Compound	Symmetry	System	Functional	Remark	Result	measured
Ag2 Si1 Te3	No. 8	-	MGGAC	-	density of electronic states g(E) within roughly 0.4 eV on either side of the Fermi level 0.323 states/eV per atom	-
Ti2Rh2Co2ZnAl	Imma	-	MVS	-	density of electronic states g(E) within roughly 0.4 eV on either side of the Fermi level 0.551 states/eV per atom	-
Ge1 Te2	No. 205	-	r2SCAN+rVV10	doubtful	density of electronic states g(E) within roughly 0.4 eV on either side of the Fermi level 0.437 states/eV per atom	-
Al2 Co6 Fe3 In1	No. 71	-	HSE06	-	density of electronic states g(E) within roughly 0.4 eV on either side of the Fermi level 0.329 states/eV per atom; electron spin polarization in an energy window around EF -25.32 %; largest local spin magnetic moment μ_spin 3.212 Bohr magnetons	-
Ag1 Cu1 Sn1 Te3	No. 11	+0.8% uniaxial strain along [100]	PBEsol	-	density of electronic states g(E) within roughly 0.4 eV on either side of the Fermi level 0.441 states/eV per atom; strain energy 0.201 meV/atom; applied uniaxial stress (σ > 0 for tension) 0.407 GPa	-
Mn3Sn2	Pnma	-	mTASK	-	density of electronic states g(E) within roughly 0.4 eV on either side of the Fermi level 0.435 states/eV per atom; electron spin polarization in an energy window around EF -47.93 %; largest local spin magnetic moment μ_spin 3.732 Bohr magnetons	ordered moment 3 μB (powder, for Mn, neutron diffraction at low temperature)
O8 Sc1 Ta2 Ti1	No. 3	on the lattice of LuScTa2O8	PBEsol	-	density of electronic states g(E) within roughly 0.4 eV on either side of the Fermi level 0.351 states/eV per atom; electron spin polarization in an energy window around EF 77.59 %; largest local spin magnetic moment μ_spin 0.741 Bohr magnetons	-
Al1 Co6 Sn5	No. 65	-	HSE06	-	density of electronic states g(E) within roughly 0.4 eV on either side of the Fermi level 0.185 states/eV per atom; electron spin polarization in an energy window around EF 12.37 %; largest local spin magnetic moment μ_spin 1.195 Bohr magnetons	-
Cu4 Ni1 S7 Si2	No. 5	at 6 GPa	r2SCAN	-	density of electronic states g(E) within roughly 0.4 eV on either side of the Fermi level 0.293 states/eV per atom; electron spin polarization in an energy window around EF -15.19 %; largest local spin magnetic moment μ_spin 1.145 Bohr magnetons	-
ordered PtS₀.₂Se₀.₈Te	No. 156	-	LDA	-	density of electronic states g(E) within roughly 0.4 eV on either side of the Fermi level 0.389 states/eV per atom	-
Cu2 Nb1	No. 63	on the lattice of VCu2	AM05	-	density of electronic states g(E) within roughly 0.4 eV on either side of the Fermi level 0.652 states/eV per atom	-
Hf1 Pt2 S8 Sn1	No. 10	-	LDA	doubtful: it relaxed to a cell whose proportions differ from the given one's by over 8%	density of electronic states g(E) within roughly 0.4 eV on either side of the Fermi level 0.172 states/eV per atom	-
BaSrAg2BiSb	Imm2	-	PBEsol	-	density of electronic states g(E) within roughly 0.4 eV on either side of the Fermi level 0.133 states/eV per atom	-
Ag1 Fe2 Sb1 Te4	No. 39	+2.4% biaxial strain in the (001) plane	mBEEF	-	density of electronic states g(E) within roughly 0.4 eV on either side of the Fermi level 0.523 states/eV per atom; electron spin polarization in an energy window around EF -2.09 %; largest local spin magnetic moment μ_spin 3.019 Bohr magnetons	-
Ta5Nb3N6	C2/m	-	HSE12+SOC	-	density of electronic states g(E) within roughly 0.4 eV on either side of the Fermi level 0.243 states/eV per atom	-
Fe3 Ir2 Ni6 Pd1	No. 25	-	HSEsol	-	density of electronic states g(E) within roughly 0.4 eV on either side of the Fermi level 0.276 states/eV per atom; electron spin polarization in an energy window around EF 5.98 %; largest local spin magnetic moment μ_spin 3.561 Bohr magnetons	-
Li1 Pd3 Sr3	No. 63	+5.4% shear strain between [010] and [100]	HSE06	-	density of electronic states g(E) within roughly 0.4 eV on either side of the Fermi level 0.353 states/eV per atom; strain energy 5.066 meV/atom; shear stress component 1.160 GPa	-
Hf1 S8 Sn1 V2	No. 10	-	BEEF-vdW	doubtful: it relaxed to a cell whose proportions differ from the given one's by over 8%	density of electronic states g(E) within roughly 0.4 eV on either side of the Fermi level 0.516 states/eV per atom; electron spin polarization in an energy window around EF 77.47 %; largest local spin magnetic moment μ_spin 1.132 Bohr magnetons	-
Be8 Hf1 Nb3	No. 69	-	LDA	-	density of electronic states g(E) within roughly 0.4 eV on either side of the Fermi level 0.427 states/eV per atom	-
Co1 Pt6 Rh2 Sc3	No. 12	-	r2SCAN	-	density of electronic states g(E) within roughly 0.4 eV on either side of the Fermi level 0.639 states/eV per atom; electron spin polarization in an energy window around EF -9.77 %; largest local spin magnetic moment μ_spin 2.164 Bohr magnetons	-
Ga3B3As4Bi2	P3m1	-	rSCAN	-	density of electronic states g(E) within roughly 0.4 eV on either side of the Fermi level 0.206 states/eV per atom	-
C1 N5 Zr6	No. 12	-	revTPSS	-	density of electronic states g(E) within roughly 0.4 eV on either side of the Fermi level 0.286 states/eV per atom	-
Co1 Ni1 Si4	No. 59	+3% biaxial strain in the (100) plane, other dimensions held	PBEsol	-	density of electronic states g(E) within roughly 0.4 eV on either side of the Fermi level 0.230 states/eV per atom; strain energy 27.41 meV/atom; mean biaxial stress (tension positive) 10.78 GPa	-
ordered NbW₀.₅Mo₀.₅O₄	No. 65	-	r2SCAN	-	density of electronic states g(E) within roughly 0.4 eV on either side of the Fermi level 0.285 states/eV per atom; electron spin polarization in an energy window around EF -37.28 %; polycrystalline shear modulus in the Voigt-Reuss-Hill approximation 92.95 GPa; Hill-averaged Young's modulus 247.4 GPa; largest local spin magnetic moment μ_spin 1.482 Bohr magnetons; νH 0.331	-
Ti2MnCdC	P4/mmm	-	HSE12s	doubtful: a missing or small moment may come from starting with too little spin, or none	density of electronic states g(E) within roughly 0.4 eV on either side of the Fermi level 0.497 states/eV per atom	-
Cs1 Mn1 O6 Os1	No. 162	-	PBEsol	-	density of electronic states g(E) within roughly 0.4 eV on either side of the Fermi level 0.401 states/eV per atom; electron spin polarization in an energy window around EF 17.23 %; largest local spin magnetic moment μ_spin 1.550 Bohr magnetons	-
Co5 Cr1 Ti6	No. 65	-	MS1	-	density of electronic states g(E) within roughly 0.4 eV on either side of the Fermi level 0.558 states/eV per atom; electron spin polarization in an energy window around EF 47.60 %; largest local spin magnetic moment μ_spin 1.270 Bohr magnetons	-
Al1 Ir6 Mg5	No. 71	-	AM05	-	density of electronic states g(E) within roughly 0.4 eV on either side of the Fermi level 0.715 states/eV per atom	-
La2 Sb1 Te1	No. 67	-	r2SCAN	-	density of electronic states g(E) within roughly 0.4 eV on either side of the Fermi level 0.494 states/eV per atom; polycrystalline shear modulus in the Voigt-Reuss-Hill approximation 30.32 GPa; Hill-averaged Young's modulus 77.13 GPa; νH 0.272; polycrystalline P-wave velocity 3.923 km/s; polycrystalline shear wave velocity 2.195 km/s	-
Al1 Mo8 Ni1 Ti2	No. 2	at 6 GPa	r2SCAN	-	density of electronic states g(E) within roughly 0.4 eV on either side of the Fermi level 0.899 states/eV per atom	-
In1 Ni2 Sn3	No. 132	-	r2SCAN+rVV10	-	density of electronic states g(E) within roughly 0.4 eV on either side of the Fermi level 0.331 states/eV per atom; energy difference ΔE with respect to the Pn-3m ordered configuration 5.738 meV/atom	-
Hf1 Nb2 Ru6 Ta3	No. 99	-	HSE06	-	density of electronic states g(E) within roughly 0.4 eV on either side of the Fermi level 0.549 states/eV per atom	-